Computed values

crystal; symmetry; method; result; measured
Li5Pt2H12; R-3m; PBEsol; ΔHf -0.40 eV/atom; -
Ba2Mn2Bi2O; P63/mmc; r2SCAN; average volume per atom 28.9 Å³ per atom; volume = 28.68 Å³/atom (diffraction)
Ba2CdHgTe4; I-42m; HSE06; average volume per atom 33.6 Å³ per atom; -
As2GeMn3Zn3; Amm2; r2SCAN; average volume per atom 16.8 Å³ per atom; -
PbPdO2; Imma; PBE; average volume per atom 15.8 Å³ per atom; volume = 15.05 Å³/atom (diffraction)
InNbO4; P2/c; r2SCAN; "density 6.22 g/cc; ΔE vs. competing phases -54 meV/atom; atomization energy per atom 5.88 eV/atom"; -
Co4NiY; P6/mmm; r2SCAN; magnetic moment 1.13 μ_B/atom; -
CuMg3NiSb3; P3m1; r2SCAN; average volume per atom 20.8 Å³ per atom; -
O12P3V2; C2; r2SCAN+U; "density 2.97 g/cc; ΔE vs. competing phases 29 meV/atom"; -
Pb2Tm2Te3S2; R-3m; r2SCAN; "density 7.49 g/cc; ΔE vs. competing phases 40 meV/atom"; -
Ca3ScAs3; R3c; diffusion Monte Carlo on cohesion (with LDA's fixed nodes, against r2SCAN); cohesive energy correction ΔE_coh from diffusion quantum Monte Carlo -0.23 eV/atom; -
As3OPS5; Cm; r2SCAN+D4; ΔHf -0.42 eV/atom; -
Re3SbTe3; P-1; r2SCAN+rVV10; average volume per atom 24.5 Å³ per atom; -
tilasite (AsCaFMgO4); -; r2SCAN; magnetic moment 0.00 μ_B/atom; -
Be12Cu5Y2; Cm; PBE; magnetic moment 0.00 μ_B/atom; -
Hg4S3; Pm-3n; r2SCAN; average volume per atom 27.6 Å³ per atom; -